Task: estimate the PBEsol result for LiHS (Pmc21) (-2% uniaxial strain along [010]).
Answer: length of lattice vector a 6.156 Å, cell parameter along the b axis 3.786 Å, lattice parameter c 7.716 Å, crystal density 1.478 g/cc, average nearest-neighbor distance ⟨dNN⟩ 1.721 Å and shortest H–neighbor distance in the first coordination shell 1.359 Å
As measured, LiHS (Pmc21) has a = 6.149, b = 3.938, c = 7.834 Å (diffraction, on the paper's own axes). As measured, unstrained LiHS (P42/mmc) has a density of 1.38 g/cm³.

Task: estimate the PBEsol result for InGa2Al3N6 (Cm) (+1.5% uniaxial strain along [100]).
Answer: length of lattice vector a 5.633 Å, cell parameter along the b axis 9.555 Å, lattice parameter c 5.155 Å, crystal density 5.018 g/cc, average nearest-neighbor distance ⟨dNN⟩ 1.924 Å and shortest Ga–neighbor distance in the first coordination shell 1.958 Å

Q: What does PBE+D3(BJ) give for InGa3Se3S (P3m1, trigonal) (+1.2% biaxial strain in the (0001) plane)?
A: The length of lattice vector a is 3.839 Å, the lattice parameter c is 15.93 Å, the crystal density is 4.842 g/cc, the average nearest-neighbor distance ⟨dNN⟩ is 2.491 Å, the shortest Ga–neighbor distance in the first coordination shell is 2.447 Å and the maximum first-shell bond length around gallium is 2.627 Å.

Task: estimate the PBEsol result for Ga2PAs (Cm, monoclinic) (-1.5% uniaxial strain along [100]).
Answer: length of lattice vector a 14.34 Å, cell parameter along the b axis 3.922 Å, lattice parameter c 9.398 Å, crystal density 4.808 g/cc, average nearest-neighbor distance ⟨dNN⟩ 2.373 Å and shortest P–neighbor distance in the first coordination shell 2.349 Å